* CaFe2Te4 (Imma): MACE-MPA-0 (machine-learned potential) (remark: doubtful: it relaxed to a cell whose proportions differ from the given one's by over 8%) softest optical mode frequency at q = 0 (negative if unstable) 37.47 1/cm
* TiMoSi2 (Pmm2): PET-OMat-S (machine-learned potential) softest optical mode frequency at q = 0 (negative if unstable) 179.4 1/cm
* Gd₂O₂Se (P-3m1): PBEsol softest optical mode frequency at q = 0 (negative if unstable) 103.0 1/cm
* TiZrCa₂O₆ (P4mm): PBEsol softest optical mode frequency at q = 0 (negative if unstable) 92.92 1/cm, mean electronic dielectric constant ε∞ 4.633, static refractive index n(0) averaged over directions 2.152, extraordinary minus ordinary refractive index -0.089
* ordered Ge₀.₇₅Si₀.₂₅ (R3m), +1.2% shear strain between [0001] and [11-20]: PET-OMat-S (machine-learned potential) softest optical mode frequency at q = 0 (negative if unstable) 66.08 1/cm
* ordered W₀.₅Mo₀.₅O₃ (P4mm): LDA softest optical mode frequency at q = 0 (negative if unstable) -802.6 1/cm
* Cu2SeTe (P-6m2), +1.6% uniaxial strain along [0001], other dimensions held: LDA softest optical mode frequency at q = 0 (negative if unstable) 95.61 1/cm
* GeHfO4 (P21/m): SevenNet-0 (machine-learned potential) softest optical mode frequency at q = 0 (negative if unstable) 21.54 1/cm
* orthorhombic perovskite TiBaO₃, +2% biaxial strain in the (100) plane, other dimensions held: PBEsol softest optical mode frequency at q = 0 (negative if unstable) 40.85 1/cm, mean electronic dielectric constant ε∞ 5.659, static refractive index n(0) averaged over directions 2.379 [experiment: unstrained TiBaO3 (P4mm): electronic permittivity = 5.8 (square of refractive index); unstrained TiBaO3 (orthorhombic, Amm2): refractive index = 2.395 (at 589 nm, least principal value)]
* Si₂CGe (P-4m2): PBE softest optical mode frequency at q = 0 (negative if unstable) 147.2 1/cm
* Ba₂SiN₂Cl₂ (C2/m): r²SCAN+rVV10 softest optical mode frequency at q = 0 (negative if unstable) 71.34 1/cm
* B11 CuTi, at 6 GPa: PBE softest optical mode frequency at q = 0 (negative if unstable) 185.7 1/cm
* ScInAs₄N₆ (P3m1): MACE-MPA-0 (machine-learned potential) softest optical mode frequency at q = 0 (negative if unstable) -237.5 1/cm
* ScTaO4 (I41md): PET-OMat-S (machine-learned potential) softest optical mode frequency at q = 0 (negative if unstable) 89.84 1/cm
* LuLaO₃ (P3m1), +0.8% uniaxial strain along [0001]: PBE softest optical mode frequency at q = 0 (negative if unstable) 92.74 1/cm, mean electronic dielectric constant ε∞ 4.489
* Ca₂BaF₆ (P-3m1): PBEsol softest optical mode frequency at q = 0 (negative if unstable) 80.89 1/cm
* NbWC (P3m1): PET-OMat-S (machine-learned potential) softest optical mode frequency at q = 0 (negative if unstable) 144.1 1/cm
* W2PtAl5 (P4/mmm): MACE-MPA-0 (machine-learned potential) softest optical mode frequency at q = 0 (negative if unstable) -48.52 1/cm
* ordered W₀.₂₅Mo₀.₇₅Se₂ (P-6m2), +0.5% uniaxial strain along [1-100]: PBE+D3(BJ) softest optical mode frequency at q = 0 (negative if unstable) 19.41 1/cm, mean electronic dielectric constant ε∞ 14.03
* BaAgBi (P63/mmc), at 1.5 GPa: PBEsol softest optical mode frequency at q = 0 (negative if unstable) 24.71 1/cm
* Cr6RuCoN2 (P4/mmm): SevenNet-l3i5 (machine-learned potential) softest optical mode frequency at q = 0 (negative if unstable) -88.92 1/cm
* Ti₂ThO₆ (C2/c): r2SCAN softest optical mode frequency at q = 0 (negative if unstable) 76.23 1/cm, mean electronic dielectric constant ε∞ 5.240, static refractive index n(0) averaged over directions 2.289
* Ni4AgPdSn2 (R3m): PET-OMat-S (machine-learned potential) softest optical mode frequency at q = 0 (negative if unstable) 28.58 1/cm
* Al₄GaP₄As (R3m): r²SCAN+D4 softest optical mode frequency at q = 0 (negative if unstable) 60.58 1/cm, mean electronic dielectric constant ε∞ 7.877, static refractive index n(0) averaged over directions 2.807, extraordinary minus ordinary refractive index -0.007
* NiCoSi₄ (P4/mmm): r2SCAN softest optical mode frequency at q = 0 (negative if unstable) 194.5 1/cm
* ordered Mg₀.₅Zn₀.₅Se (R3m): LDA softest optical mode frequency at q = 0 (negative if unstable) 47.31 1/cm
* ordered In₀.₇₅Ga₀.₂₅As (R3m), +0.8% biaxial strain in the (0001) plane: MACE-MPA-0 (machine-learned potential) softest optical mode frequency at q = 0 (negative if unstable) 36.58 1/cm
* AlBAs₂ (R3m), -1.5% uniaxial strain along [0001]: LDA softest optical mode frequency at q = 0 (negative if unstable) 82.77 1/cm
* 2H delafossite InCuO₂, +3% uniaxial strain along [0001], other dimensions held: PET-OMAD-S (machine-learned potential) softest optical mode frequency at q = 0 (negative if unstable) 39.84 1/cm
* alpha-cristobalite SiO2 (P41212), +1.5% biaxial strain in the (001) plane: r2SCAN softest optical mode frequency at q = 0 (negative if unstable) 43.70 1/cm, mean electronic dielectric constant ε∞ 2.159, static refractive index n(0) averaged over directions 1.469, extraordinary minus ordinary refractive index -0.006 [experiment: unstrained SiO2 (P41212): electronic permittivity = 2.2 (along c); unstrained SiO2 (low-cristobalite, P41212): refractive index = 1.487 (at 589 nm, 298 K, synthetic, mean index, white light, immersion); unstrained SiO2 (α-cristobalite, P41212): size of the birefringence = 0.003 (single crystal, average value for the natural mineral)]
* WO3 (Pm-3m), +1.5% biaxial strain in the (001) plane, other dimensions held: PBEsol softest optical mode frequency at q = 0 (negative if unstable) -343.9 1/cm
* wurtzite CdSe, -1% uniaxial strain along [0001]: bond-order (force field) softest optical mode frequency at q = 0 (negative if unstable) 60.38 1/cm